DFT results

ordered InSe0.5S0.5, freestanding sheet; PBE0@PBE; computed smallest direct gap 3.186 eV
hexagonal AlB5N6 in P-62m, at 0.5 GPa; HSE06@PBE; computed smallest direct gap 5.246 eV
hexagonal ordered GaTe0.5Se0.5 in P6_3mc; GW (G₀W₀@PBE) (remark: doubtful: the step to a band edge, which was taken from another method's bands, may not hold here); computed smallest direct gap 0.874 eV [observed: GaTe0.5Se0.5 (alloy, monoclinic, C2/m): band gap 1.8 eV (nanostructure, photoluminescence)]
triclinic VAsO5 in P-1, +3% biaxial strain in the (001) plane; vdW-DF2; computed smallest direct gap 1.186 eV